Computed values

Task: estimate the PBE result for HO–Si–S–Si(O)(O)–OH dimers at +0.5% strain.
Answer: combined strain and steric hindrance energy 0.44 eV per dimer and E_ion 4.52 eV

Q: What does r²SCAN give for Na3ZnB5O10 (space group P21/c)?
A: The magnetization M is 0.0 μB/atom.

When CuAlSe2 (I-42d) is measured, the band gap is 2.67 eV (direct).
Q: What does DD-r²SCANH with spin-orbit coupling give for CuAu-ordered copper aluminum selenide?
A: The calculated energy band gap is 2.3 eV.

Q: What does HSE06 give for PbBaOI2 (space group C2/m, monoclinic)?
A: The calculated energy band gap is 3.5 eV.

Q: What does PBE give for the (0001) surface of Pa2CsAs3 (space group P-3m1, trigonal)?
A: The surface energy γ is 0.3 J/m2.

Task: estimate the PBEsol result for Si: silicon with 2 Cu and 1 Si added, structure a84162.
Answer: relative energy (starting structure = 0) -1.17 eV

Task: estimate the r²SCAN result for NiCu2Be3 (space group P-3m1).
Answer: mass per unit volume 6.36 g/cm^3, energy above the convex hull of competing phases 20 meV/atom, cohesive energy per atom 4.18 eV atom⁻¹ and D(E_F) 0.32 per eV per atom

Q: What does PBE give for PtY (space group Pm-3m, cubic)?
A: The mass per unit volume is 11.00 g/cm^3, the energy above the convex hull of competing phases is 68 meV/atom, the cohesive energy per atom is 6.06 eV atom⁻¹ and the D(E_F) is 0.54 per eV per atom.

Task: estimate the r²SCAN+rVV10 result for the (001) surface of thorium nitride chloride (space group P4/nmm, tetragonal).
Answer: surface energy γ 0.4 J/m2

Task: estimate the r²SCAN result for the (11-20) surface of Al3BPN3 (space group P3m1).
Answer: ionization energy 4.5 eV

Q: What does r²SCAN+rVV10, against HSE06's band edges give for interstitial H in NaYPo2 (space group R-3m)?
A: The donor level below the CBM is 1.17 eV, the H_i acceptor level above the VBM is 0.38 eV and the depth of the defect's deepest level from the nearer band edge is 0.38 eV.

Task: estimate the PBEsol result for In2O3: In2O3 with 2 Ga, 1 O and 1 Si added, and 3 In removed, in charge state −1, structure c740c6.
Answer: relative energy (starting structure = 0) -0.39 eV

Task: estimate the PBE result for Sn2Au10Ba5Cs2 (space group R-3m, rhombohedral).
Answer: atomic volume 35 Å^3/atom

Task: estimate the PBEsol+U+V (U and V by linear response) result for rutile titanium(IV) oxide (space group P42/mnm, tetragonal) (element: Ti).
Answer: maximum local magnetic moment (PBEsol+U+V) 0.00 Bohr magnetons

Task: estimate the r²SCAN+rVV10 result for YbUO4 (space group R-3m).
Answer: maximum magnetic moment on an individual atom 0.77 Bohr magnetons, volume magnetization μ_0M 0.00 T and absolute value of the spin polarization at E_F 100 %

As measured, La2LiHO3 (Immm) has a density of 6.4 g/cm³ (orthorhombic, approximate value).
Q: What does r²SCAN give for La2LiHO3 (space group Immm, orthorhombic)?
A: The mass per unit volume is 6.38 g/cm^3, the energy above the convex hull of competing phases is -17 meV/atom and the cohesive energy per atom is 5.69 eV atom⁻¹.

Q: What does r²SCAN give for Rh4BaGe3 (space group P4/mmm, tetragonal)?
A: The formation enthalpy is -0.7 eV atom⁻¹.

Task: estimate the r²SCAN result for Ba2DyCu3O6 (space group P4/mmm) (remark: 4f moments left out).
Answer: magnetization M 0.0 μB/atom

Task: estimate the r²SCAN result for the (310) surface of Ag11Sb (space group Cmcm, orthorhombic).
Answer: WF 4.5 eV

Q: What does r²SCAN give for Be2IrBa (space group R-3m, rhombohedral)?
A: The magnetization M is 0.0 μB/atom.

Q: What does RPBE give for the (001) surface of AuPt3UTh (space group P-4m2, tetragonal)?
A: The RPBE-calculated hydrogen adsorption energy ΔE_H* is -0.11 eV, the adsorption energy of CO calculated with the RPBE functional is -0.54 eV and the E_ads(H) − E_ads(CO) (RPBE) is 0.44 eV.

Task: estimate the LDA against the same structure result for cubic perovskite barium titanium oxide (compare: structure).
Answer: LDA energy relative to the lower-energy structure reported for its trial 2 meV/atom

Q: What does r²SCAN+rVV10 give for the (01-11) surface of Al2Pt2RaLi (space group P-3m1, trigonal)?
A: The surface energy γ is 0.9 J/m2.

Task: estimate the optB86b-vdW result for MgB2C2 (space group R-3m, rhombohedral).
Answer: formation enthalpy 0.0 eV atom⁻¹

Q: What does PBEsol give for SiGe on SiGe at +2.2% strain, with Ga–Sb pairs?
A: The abs(ε_barrier) is 2.20 %.

Task: estimate the PBE result for ThAu2Sn (space group Fm-3m).
Answer: magnetization M 0.0 μB/atom

In experiments on SrO2 (I4/mmm), the volume is 13.76 Å³/atom (diffraction).
Q: What does r²SCAN give for strontium dioxide (space group Immm, orthorhombic)?
A: The atomic volume is 15 Å^3/atom.

Q: What does r²SCAN+rVV10 give for L12 Pt3Sc (space group Pm-3m, cubic)?
A: The mass per unit volume is 16.82 g/cm^3, the cohesive energy per atom is 6.76 eV atom⁻¹ and the D(E_F) is 0.72 per eV per atom.

Task: estimate the r²SCAN+rVV10 result for PdLaSb (space group P63mc, hexagonal).
Answer: atomic volume 25 Å^3/atom

Task: estimate the r²SCAN result for K5TlI6O18 (space group P3, trigonal).
Answer: STH binding energy 0.84 eV and energy of the self-trapped hole level above the valence band maximum 2.28 eV

Q: What does r²SCAN+rVV10 give for Cs3Rh2I9 (space group P-3m1)?
A: The magnetization M is 0.0 μB/atom.

Q: What does r²SCAN-D4 give for GaSc[Ir(CN)6]2 at −1% strain?
A: The bulk modulus of elasticity is 37.5 GPa, the binding energy E_b of adsorbed H2O is 35.2 kJ/mol and the largest cavity diameter is 3.77 Å.